| crystal | space group | case | theory | remark | result | lab value |
|---|---|---|---|---|---|---|
| cubic Co<sub>2</sub>VGa | Fm-3m | - | revPBE | - | Co spin moment 0.97 μB; V spin moment 0.16 μB | - |
| monoclinic Ba<sub>6</sub>BiB<sub>3</sub>S<sub>12</sub> | P2<sub>1</sub>/c | - | PBE0 | - | calculated energy gap 4.21 eV | - |
| Na3AlF6 | P21/c | - | r2SCANh | - | static k value 6.0 | static permittivity 6 (bulk value) |
| B2 YIr | Pm-3m | - | revTPSS | - | volume 19.6 Å3/atom | volume 19.65 Å³/atom (diffraction) |
| CaZnOS | P63mc | - | r2SCAN+D4 | - | volume 17.1 Å3/atom | - |
| mcconnellite (cuprous chromite) | - | - | r2SCAN+rVV10 | - | bulk modulus B<sub>0</sub> 177 GPa | bulk modulus 156 GPa (3-layer polytype, powder, synchrotron XRD in diamond anvil cell) |
| Er-211 (Er211) | - | - | r2SCAN+U | 4f levels left out | calculated energy gap 2.15 eV | - |
| 2H-tin disulfide | - | - | PBE+D3 | - | volume 22.6 Å3/atom | - |
| rock-salt SrS | Fm-3m | - | DFT-r2SCAN | - | formation energy per atom -2.48 eV/atom | formation enthalpy -2.448 eV/atom (298 K) |
| CaC2-type potassium superoxide | - | - | DFT-HSE06 | - | calculated minimum vertical gap between the valence and conduction bands 2.61 eV | - |
| MoSi2-type Hf2Cu | I4/mmm | - | DFT-HSE06 | - | formation energy per atom -0.14 eV/atom | - |
| XA-type Fe<sub>2</sub>CoSi | - | - | PBE+D3 | - | volume 10.7 Å3/atom | - |
| monoclinic yttrium chloride | C2/m | - | DFT-PBE | - | calculated minimum vertical gap between the valence and conduction bands 5.08 eV | - |
| ottemannite tin sesquisulfide | Pnma | - | r2SCAN+D4 | - | formation energy per atom -0.52 eV/atom | formation enthalpy -254.5 kJ/mol (powder, 298 K, Knudsen effusion mass loss) |
| h-holmium manganite | - | - | BLYP | - | formation energy per atom -2.83 eV/atom | - |
| Cs2AgBiBr6 | Fm-3m | on the r2SCAN+rVV10 structure | HSE06 with spin-orbit coupling | - | calculated minimum vertical gap between the valence and conduction bands 2.36 eV | Cs2AgBiBr6 (Fm-3m): smallest direct gap 2.5 eV (film, optical absorption) |